compound  symmetry  system  observed  theory  remark  result
Ta2AlC  R3m, rhombohedral  -  -  SCAN  -  formation energy -0.54 eV per atom
LaHg3Al  I4mm, tetragonal  -  -  DFT (PBEsol)  -  single-crystal elastic constant C33 106.4 GPa; single-crystal elastic constant C44 32.48 GPa; νH 0.344; polycrystalline longitudinal sound velocity 3.190 km/s; vt (polycrystal) 1.555 km/s; Debye temperature from elastic wave velocities 181.8 K
LaAg2Au2  Immm, orthorhombic  -  -  DFT (PBEsol)  -  formation energy -0.40 eV per atom
ZrTa2N  P4/nmm  -  -  DFT (r2SCAN)  -  mass per unit volume 12.60 g/cm^3; mean nearest-neighbor separation 2.306 angstrom; a-axis length 3.323 angstrom; cell length c 11.15 angstrom; average distance from the Ta site to its first coordination shell 2.757 angstrom
TiCoGe  P-62m, hexagonal  +3.6% biaxial strain in the (0001) plane  -  WC  doubtful: the average over energy may be far from the value at the Fermi level itself, and can even change the other way  density of states N(E) averaged over approximately EF ± 0.2 eV 0.868 states/eV per atom
Pb3Sc4O9  R-3  on the lattice of Ba3Sc4O9  -  DFT (r2SCAN)  without LO-TO splitting  highest phonon wavenumber at q = 0 (without LO–TO splitting) 699 cm-1
Zr6GaSb  Pm-3  -  -  PET-OMat-S (machine-learned potential)  -  lowest optical-branch frequency at the BZ center (negative for an imaginary mode) 85.71 cm-1
VS2  R-3m, rhombohedral  -0.8% biaxial strain in the (0001) plane  unstrained VS2 (P-3m1): highest zone-centre phonon 390 cm⁻¹ (powder, 5 K, far-infrared absorption in a CsI pellet)  HSE06+D3(BJ)  without LO-TO splitting  highest phonon wavenumber at q = 0 (without LO–TO splitting) 476 cm-1
Ca3AlO  Pm-3m, cubic  +1% uniaxial strain along [110], other dimensions held  -  DFT (PBEsol)  without LO-TO splitting  highest phonon wavenumber at q = 0 (without LO–TO splitting) 280 cm-1
Sc2Ni2Ge  Immm, orthorhombic  -  -  MS1  -  density of states N(E) averaged over approximately EF ± 0.2 eV 0.691 states/eV per atom
TiSi3C4  P3m1, trigonal  -  -  DFT-LDA  -  theoretical energy band gap 0.96 eV
MgCd3  Pm-3m, cubic  -  MgCd3 (P63/mmc): bulk modulus 40.1 GPa (Voigt average from measured stiffnesses)  DFT (PBEsol)  -  B0 57 GPa